At the HSE06 level, Na2ThBr6 in Pnnm shows a calculated least direct gap of 5.45 eV, a calculated band gap with spin-orbit coupling of 5.25 eV and a calculated least direct gap with spin-orbit coupling of 5.34 eV.

At the r²SCAN level, LaInGe in P3m1 shows a mean interband ε2 from 800 to 2500 nm of 26.

According to r²SCAN, Y2Pt4AlSn3 in P-4m2 has a reflectance (450 nm) of 40 %, a reflectance (550 nm) of 38 %, a reflectance (633 nm) of 48 % and a reflectance (650 nm) of 50 %.

According to r²SCAN+rVV10, Fe(H2PO2)3 (iron(III) phosphinate) in R-3 has an electron density of states mass of 22 m_e, an effective density of conduction states at 300 K of 2.5e+21 per cm³, a distance to the next conduction band of its spin of 0.00 eV, a distance to the conduction bottom of the other spin of 0.04 eV, a hole mass of 5.9 m_e and a hole density of states mass of 7.7 m_e.

At the r²SCAN level, Hf2Au2In in P42/mnm shows an elastic constant (C11) of 206 GPa, an elastic constant (C12) of 107 GPa, an elastic constant (C13) of 112 GPa, an elastic constant (C33) of 240 GPa, an elastic constant (C44) of 72.0 GPa and an elastic constant (C66) of 68.3 GPa.

At the r²SCAN+SOC level, Ti4Mn3Rh in Pmmm shows a magnetic anisotropy constant of 0.17 MJ/m³, a magnetic anisotropy energy of 0.038 meV per magnetic atom and a spin magnetisation of 0.17 T.

At the r²SCAN+U+rVV10 level, Rb2CrCl4 in Cmce shows a volume of 28.6 Å³/atom. In the lab, Rb2CrCl4 (I4/mmm) shows a volume of 29.78 Å³/atom (diffraction).

According to r²SCAN, ZrTi5Rh6 in Cmmm has a resistivity times mean free path along worst axis of 17.0 ×10⁻¹⁶ Ω m² and a spin polarisation of current of -19 %.